Computed values

| crystal | symmetry | case | method | remark | result | experiment |
|---|---|---|---|---|---|---|
| Al₃As₂In₃Sb₄ | #8 | - | PET-OMat-S (machine-learned potential) | - | formation energy from the elements -0.1 eV atom⁻¹ | - |
| (110)-oriented Ca₂LiMg surface | #225 | 5.6 Å film | DFT-PBE | - | mean nearest-neighbor separation 3.263 Å; film thickness t from the outermost nuclear positions 2.719 Å; shortest nearest-neighbor distance 3.255 Å | - |
| Ga₂InN₃ | #186 | Mg(Ga) (site 2 of 2), 1 in 12 | DFT-r2SCAN | - | ΔE_sub 0.7 eV | - |
| tetragonal rutile O₂Sn | - | Ge(Sn), 1 in 8 | DFT-PBEsol | - | cell parameter a 4.735 Å; c-axis length 3.174 Å; average distance from the dopant site to its 6 nearest neighbors 1.942 Å; per-atom volume change ΔV/V0 -2.862 % | - |
| (001)-oriented tetragonal rutile O₂V surface | - | 7.1 Å film | DFT-PBE | - | mean nearest-neighbor separation 1.834 Å; film thickness t from the outermost nuclear positions 5.664 Å; shortest nearest-neighbor distance 1.768 Å | - |
| Al₆NbTi | #65 | - | DFT-PBE | - | DOS within ~0.4 eV of EF 0.323 states/eV per atom | - |
| MgO₈Ta₂Ti | #3 | neutral Oᵢ, 24-atom cell, from the pure elements | DFT-PBEsol | - | defect formation enthalpy ΔHf 1.7 eV | - |
| ordered NbWS₀.₅Se₃.₅ | #6 | Sb(Se) (site 7 of 7), 7.14% Sb | r2SCAN+D3(BJ) | - | cell parameter a 5.751 Å; unit cell dimension b 3.323 Å; c-axis length 13.23 Å; average distance from the dopant site to its 3 nearest neighbors 2.903 Å; per-atom volume change ΔV/V0 0.604 % | - |
| ordered Ge₁.₅Si₁.₅N₄ | #174 | neutral V(Si), 28-atom cell, from the pure elements | DFT-PBEsol | doubtful | defect formation enthalpy ΔHf 11.8 eV | - |
| TaGeSi | C2 | - | DFT-PBEsol | - | cell parameter a 4.854 Å; unit cell dimension b 8.418 Å; c-axis length 6.651 Å; crystal density 10.33 g/cm³; mean nearest-neighbor separation 2.599 Å; conventional unit-cell parameter β 90.17 deg | - |
| HfO₈Sn₃ | #47 | - | PBE0@PBE | - | calculated band gap 4.2 eV | - |
| (112̄0)-oriented AlLiS₂ surface | #156 | 7.5 Å film | DFT-PBEsol | - | surface energy 0.3 J m-2 | - |
| NSc | - | slab cut parallel to the (001) plane, about 11 Å thick, with Al for the outermost Sc | DFT-PBEsol | - | mean nearest-neighbor separation 2.099 Å; thickness between the outermost atoms 8.781 Å; substituent–host NN distance in the slab 1.990 Å | - |
| As₂BaCuZn | #119 | - | PET-OMat-S (machine-learned potential) | - | bulk modulus 50 GPa | - |
| (010)-oriented AuLa surface | #63 | 11.4 Å film | DFT-PBEsol | - | DOS within ~0.2 eV of EF 1.024 states/eV per atom | - |
| ordered Cd₀.₅Hg₀.₅S₀.₅Se₀.₅ | #156 | neutral V(Cd), 36-atom cell, from the pure elements | DFT-PBEsol | doubtful: it includes the strain energy of another functional's geometry | defect formation enthalpy ΔHf 2.6 eV | - |
| ZrTiSi2 | Pmn21 | (100) surface, 3.7 Å film | DFT-PBEsol | - | work function φ 4.1 eV | - |
| (110)-oriented BeO₂Zn surface | #122 | 9.0 Å film | DFT-PBEsol | - | ionization potential 6.4 eV | - |
| AlO₄Ta | #36 | - | DFT-PBE | - | average volume per atom 12 Å³ per atom | AlO4Ta (C2/m): volume 11.73 Å³/atom (diffraction) |
| HgZnBiBr | P3m1 | (11-20) surface, 9.4 Å film | DFT-PBE | - | ionization potential 4.7 eV | - |
| Ta2Si | Fm-3m | B substituting for Si, 1 in 8 | SevenNet-l3i5 (machine-learned potential) | - | ΔE_sub -0.2 eV | - |
| Au₂Ni₃ | #166 | - | EAM (force field) | - | average volume per atom 14 Å³ per atom | - |
| SiGe2C2 | Cm | - | GFN1-xTB (tight binding) | - | DOS within ~0.4 eV of EF 0.173 states/eV per atom | - |
| CoO₂Pt delafossite | - | Bi(Co), 1 in 7 | DFT-PBE | - | cell parameter a 2.939 Å; c-axis length 18.13 Å; average distance from the dopant site to its 6 nearest neighbors 2.242 Å; per-atom volume change ΔV/V0 7.440 % | - |
| (001)-oriented GeNiTi surface | #62 | 10.6 Å film | vdW-DF-C09 | doubtful: it includes the strain energy of another functional's geometry | surface energy 2.9 J m-2 | - |
| ordered CdS₀.₆Te₀.₄ | #119 | - | PET-OMat-S (machine-learned potential) | - | Voigt–Reuss–Hill shear modulus 15.48 GPa; polycrystalline Young's modulus (Hill) 41.59 GPa; C11 71.04 GPa; C12 25.06 GPa; C13 38.11 GPa; C33 54.28 GPa | - |
| (010)-oriented Mo₃Nb₂ surface | #12 | 13.5 Å film | DFT-r2SCAN | - | mean nearest-neighbor separation 2.702 Å; film thickness t from the outermost nuclear positions 11.32 Å; shortest nearest-neighbor distance 2.637 Å | - |
| HfNbC2 | R-3m | (10-10) surface, 5.5 Å film | DFT-r2SCAN | doubtful: it includes the strain energy of another functional's geometry | surface energy 3.8 J m-2 | - |
| F₅MgV | #15 | - | DFT-PBEsol | - | average volume per atom 12 Å³ per atom | - |
| Ge₂S₃Se₃Sn | #157 | - | PBE+D3(BJ) | - | crystal density 5.003 g/cm³; mean nearest-neighbor separation 2.509 Å; cell parameter a 6.222 Å; c-axis length 5.910 Å; mean Ge–neighbor distance (6 nearest neighbors) 2.509 Å; mean Sn–neighbor distance (6 nearest neighbors) 2.632 Å | - |
| CoMn₂NiP₂ | #31 | - | DFT-PBEsol | - | calculated band gap 0.0 eV | - |
| WReS4 | C2/m | sheet, 2 layers | r2SCAN+D3(BJ) | - | mean nearest-neighbor separation 2.386 Å; thickness between the outermost atoms 9.390 Å; average interlayer spacing 6.164 Å | - |